Simulation summary

gold indium chromium sulfide AuInCr₄S₈ (space group F4̄3m, #216), AFM, alternating (001) planes / DFT-LDA / total magnetic moment per atom: 0.00 Bohr magnetons per atom
tungsten sulfide WS₂ (space group P6₃/mmc, #194), (0001) plane strained biaxially by -2.4% / PBE+D3(BJ) / strain energy: 20.51 meV/atom / average in-plane stress (tensile positive): -7.992 GPa
sodium barium bismuth oxide NaBa₄Bi₃O (space group I4/mcm, #140), +3% uniaxial strain parallel to [001] / HSE06@PBE / calculated minimum direct energy gap: 1.182 eV
ordered Ge₀.₃₇₅Si₀.₆₂₅ (space group Cm, #8) / DFT (PBE) / calculated E_gap: 0.59 eV
Li₂Fe₂PAs (space group P4mm, #99), NSP calculation / DFT (PBE) / unit-cell edge length a: 3.740 angstrom / length of lattice vector c: 5.990 angstrom / D_calc: 4.588 g/cm³ / mean NN distance: 2.382 angstrom
CoPtGeSi (space group Pm, #6) / DFT (PBE) / D_calc: 10.25 g/cm³ / mean NN distance: 2.383 angstrom / unit-cell edge length a: 5.357 angstrom / unit-cell parameter b: 3.527 angstrom / length of lattice vector c: 6.084 angstrom / β angle of the conventional unit cell: 90.03 °
strontium lead titanium oxide SrPbTi₂O₆ (space group P4mm, #99) / optB88-vdW / calculated E_gap: 1.77 eV; vs lab value: Pb0.5Sr0.5TiO3 (alloy): optical gap = 3.55 eV (film)
hafnium tantalum niobium carbide Hf₃Ta₂NbC₆ (space group C2/m, #12) / DFT (PBE) / shortest center-to-vertex distance in the Hf coordination polyhedron: 2.296 angstrom / maximum distance from Hf to its first-shell neighbors: 2.310 angstrom
InScB₂S₆ (space group R3̄, #148) / DFT (r2SCAN) / hole effective mass (harmonic mean over directions): 0.661 m0
Ge₂Sb₂Te₅ (space group Cm, #8) / DFT (PBEsol) / volume per atom: 30.1 A^3/atom
cubic LaCoO₃ / DFT (r2SCAN) (remark: doubtful) / maximum spin magnetic moment on a single atom: 1.548 μ_B
Ti-Mo-Ru-Co compound Ti₃MoRuCo (space group P4mm, #99), (001) plane strained biaxially by -1% / DFT (PBE) / relative change in the (001) interplanar spacing: 0.716 %
Na₃Y₃Se₅S (space group Cm, #8), under 4 GPa pressure / DFT (r2SCAN) / ε(0): 11.6
SnPbGe2 (space group Pmm2) / DFT (r2SCAN) / volume per atom: 30.3 A^3/atom
gadolinium aluminum oxide GdAlO₃ (space group R3̄c, #167), +3% uniaxial strain parallel to [11̄00] / DFT (PBE) (remark: doubtful: the cells may differ in a second way, such as a distortion that only some of them made, so their differences needn't come from the stated change) / unit-cell edge length a: 5.444 angstrom / length of lattice vector c: 12.83 angstrom / D_calc: 7.175 g/cm³ / mean NN distance: 1.987 angstrom / shortest center-to-vertex distance in the O coordination polyhedron: 1.895 angstrom / maximum distance from O to its first-shell neighbors: 1.965 angstrom; vs lab value: unstrained GdAlO3 (perovskite, Pnma): density = 7.44 g/cm³ (from unit-cell volume)
CaBi2O4 (space group R3m) / DFT (PBE) / unit-cell edge length a: 7.055 angstrom / length of lattice vector c: 17.30 angstrom / D_calc: 6.975 g/cm³ / mean NN distance: 2.317 angstrom / min. NN distance for Bi: 2.249 angstrom
calcium nickel vanadium oxide CaNiVO₄ (space group Pmmn, #59) / PBE+U / total magnetic moment per atom: 0.43 Bohr magnetons per atom
terbium telluride TbTe (space group P6̄m2, #187), constrained to the ZrTe lattice / DFT (PBE) / mean NN distance: 2.930 angstrom / average distance from the Tb site to its 6 nearest neighbors: 2.930 angstrom
GdB6 (space group Pm-3m) / DFT (PBEsol) / D_calc: 5.394 g/cm³ / mean NN distance: 1.824 angstrom / unit-cell edge length a: 4.089 angstrom / average distance from the Gd site to its 24 nearest neighbors: 3.004 angstrom; vs lab value: density = 5.3 g/cm³ (cubic, CsCl type), a = 4.11 Å (powder, X-ray Rietveld refinement)
Pt3Ag (space group Pm-3m), on the lattice of Pt3Zn / DFT (PBEsol) / mean NN distance: 2.740 angstrom / average distance from the Ag site to its 12 nearest neighbors: 2.740 angstrom
manganese nickel nitride Mn₃NiN (space group P4/mmm, #123), +0.5% uniaxial strain parallel to [110] / DFT (PBEsol) / volume per atom: 10.2 A^3/atom; vs lab value: unstrained Mn3NiN (Pm-3m): volume = 11.74 Å³/atom (diffraction)
ordered GeTe₀.₅Se₀.₅ (space group R3m, #160), (0001) plane strained biaxially by -3% / DFT (PBEsol) / unit-cell edge length a: 3.925 angstrom / length of lattice vector c: 41.91 angstrom / D_calc: 6.270 g/cm³ / mean NN distance: 2.710 angstrom / shortest center-to-vertex distance in the Ge coordination polyhedron: 2.642 angstrom / maximum distance from Ge to its first-shell neighbors: 3.095 angstrom
copper indium aluminum oxide Cu₂InAlO₄ (space group P3̄m1, #164), (101̄0) plane strained biaxially by -2% / HSEsol / calculated minimum direct energy gap: 3.465 eV
LaCo₂GeSi (space group I4mm, #107), (110) in-plane biaxial strain of -2.25%, no out-of-plane cell relaxation / DFT (PBE) / mean NN distance: 2.444 angstrom / shortest center-to-vertex distance in the Ge coordination polyhedron: 2.349 angstrom / maximum distance from Ge to its first-shell neighbors: 2.349 angstrom